compound	symmetry	case	functional	remark	result	measured
CsRb3K2Bi2	P3m1	neutral K-on-Rb antisite (next to 4 Bi, 1 Cs, 3 K and 3 Rb), 32-atom cell	GW (G0W0@r²SCAN)	-	calculated largest E_g near the Fermi energy 0.297 eV; calculated occupied-unoccupied gap 0.297 eV	-
Cu2CoCrO4	C2/m	substitutional Cl impurity at the O site (ClO) (next to 3 Co and 1 Cu), substitution level 1/16	DFT-HSE06	-	calculated largest E_g near the Fermi energy 0.999 eV; calculated occupied-unoccupied gap 0.000 eV; largest single-site spin moment (m_max) 2.840 μB	-
FeTaNbS6	P1	-	r²SCAN+D3(BJ)	-	ΔH_f -1.03 eV per atom	-
SrPdP	Amm2	-	DFT-r2SCAN	-	Debye temperature from elastic constants 304.4 K	-
Cs3RbAu2Sb2	Pm	-	DFT-PBEsol	-	a-axis lattice constant 6.653 Å; cell parameter along the b axis 7.029 Å; c-axis length 7.198 Å	-
Zr2TaGe6	C222	-	DFT-PBEsol	-	lowest optical phonon frequency at Γ (imaginary shown as negative) 87.37 cm^-1	-
Y4AsPSe2	P2/m	-	DFT-HSE06	-	electronic density of states near the Fermi level (within about 0.4 eV) 0.270 states/eV per atom	-
Pb2CdSn2S5	R-3m	-	DFT-PBEsol	without LO-TO splitting	highest phonon wavenumber at q = 0 (without LO–TO splitting) 239 cm^-1	-
MnCu3Fe2Ge6	C2/m	-	DFT-r2SCAN	-	D_calc 7.274 g/cc; mean distance to the closest neighbouring atom 2.465 Å; a-axis lattice constant 10.18 Å; cell parameter along the b axis 8.172 Å; c-axis length 4.949 Å; conventional unit cell angle β 118.4 °	-
CdHg4SSe4	I-4m2	(100) facet, film 8.6 angstroms in thickness	DFT (LDA)	-	ionization energy 5.53 eV	-
SiSbSe3	R-3	isolated sheet, layer count 1	rVV10	-	ΔH_f -0.23 eV per atom	-
Ca2Nb3O8	C2/m	substitutional Sb impurity at the Nb site (SbNb) (site 2 of 2), substitution level 1/6	r²SCAN+SOC	doubtful: it includes the strain energy of another functional's geometry	substitution energy E_sub 4.34 eV	-
SrHOI	C2/m	Rb substituting for Sr, 1 in 8	PBEsol+D3(BJ)	doubtful	net spin magnetisation per cell 0.169 μB; largest single-site spin moment (m_max) 0.043 μB	-
Ga7AlAs7Sb	R3m	neutral Ga-on-As antisite defect (GaAs) (site 5 of 7), supercell of 48 atoms	DFT-PBEsol	doubtful: the moment doesn't fit the electron count, so bands are partly filled on this k-mesh	net spin magnetisation per cell 0.713 μB; largest single-site spin moment (m_max) 0.077 μB	-
Ti2W	P-3m1	-	DFT-r2SCAN	-	a-axis lattice constant 4.490 Å; c-axis length 2.800 Å	-
Zr2Sn2S7Se	Pm	isolated sheet, layer count 1	rVV10	-	cleavage energy E_cl 0.36 J m-2	-
LaFeF6	Fm-3m	(001) surface, 4.3 Å film	HSE12	-	magnetic moment per atom 0.62 μB per atom	-
HfTaMnAu9	I4/mmm	-	N12	doubtful: it includes the strain energy of another functional's geometry	Hf2MnAu9–Ta2MnAu9 mixing energy (P4/mmm endmembers as reference) -2.193 meV/atom	-
Mo2C	Pnnm	(010) facet, film 10.4 angstroms in thickness	DFT-HSE06	doubtful: it includes the strain energy of another functional's geometry	specific surface energy 3.24 J m-2	-
Ti4GeSb7	Pm	neutral missing Ti atom (VTi) (site 3 of 4), supercell of 24 atoms	DFT-r2SCAN	-	average outward displacement of the defect's nearest neighbors 0.002 Å; maximum change in position of a host atom 0.168 Å	-
Sc4Co3Ga	P4/mmm	neutral missing Co atom (VCo) (site 1 of 2), supercell of 32 atoms	DFT-r2SCAN	-	electronic density of states near the Fermi level (within about 0.4 eV) 0.468 states/eV per atom; spin polarisation near the Fermi level 5.86 %; largest single-site spin moment (m_max) 1.332 μB	-
TaPdNiTe3	P21/m	-	HSE06+D3(BJ)	-	calculated energy gap 0.00 eV	-
Hf2InN	P63/mmc	substitutional W impurity at the Hf site (WHf), substitution level 1/16	DFT-r2SCAN	-	substitution energy E_sub 2.84 eV	-
Co3Si	P63/mmc	substitutional vanadium impurity at the Co site, substitution level 1/18	DFT-r2SCAN	-	substitution energy E_sub -0.79 eV	-
HZn2BO4	P21	neutral missing Zn atom (VZn) (site 2 of 2), supercell of 32 atoms	DD-r²SCANH	-	calculated largest E_g near the Fermi energy 3.285 eV; calculated occupied-unoccupied gap 2.779 eV; net spin magnetisation per cell 2 μB; largest single-site spin moment (m_max) 0.707 μB	undoped HZn2BO4 (P21): band gap = 5.33 eV (powder, 295 K, diffuse reflectance)
AgCrTiS4	I212121	neutral missing Ag atom (VAg), supercell of 28 atoms	N12	doubtful: the moment doesn't fit the electron count, so bands are partly filled on this k-mesh	calculated occupied-unoccupied gap 0.000 eV	-
Pb6Te3Se2S	Pmm2	-	r²SCAN+rVV10	doubtful	m_h* (harmonic average over directions) 0.114 m₀	-
Co2AlSi	Fm-3m	(110) facet, film 7.9 angstroms in thickness	DFT-r2SCAN	-	magnetic moment per atom 0.29 μB per atom	-
Li2CuO2	C2/m	-	DFT-PBEsol	doubtful: the moment doesn't fit the electron count, so bands are partly filled on this k-mesh	electronic density of states near the Fermi level (within about 0.4 eV) 0.164 states/eV per atom; spin polarisation near the Fermi level 3.40 %; largest single-site spin moment (m_max) 0.548 μB	Li2CuO2 (orthorhombic Immm): ordered moment = 0.96 μB (for Cu, powder neutron diffraction)
RuPtNi3Al3	Amm2	-	SOGGA	-	V/N 12.3 Å³/atom	-
Al7NAs6	R3	neutral Al vacancy (site 3 of 3), 42-atom cell	DFT-HSE06	doubtful	net spin magnetisation per cell 2.999 μB	-
Rb3NbSe2Te2	Fmm2	-	optB88-vdW	-	V/N 39.6 Å³/atom	-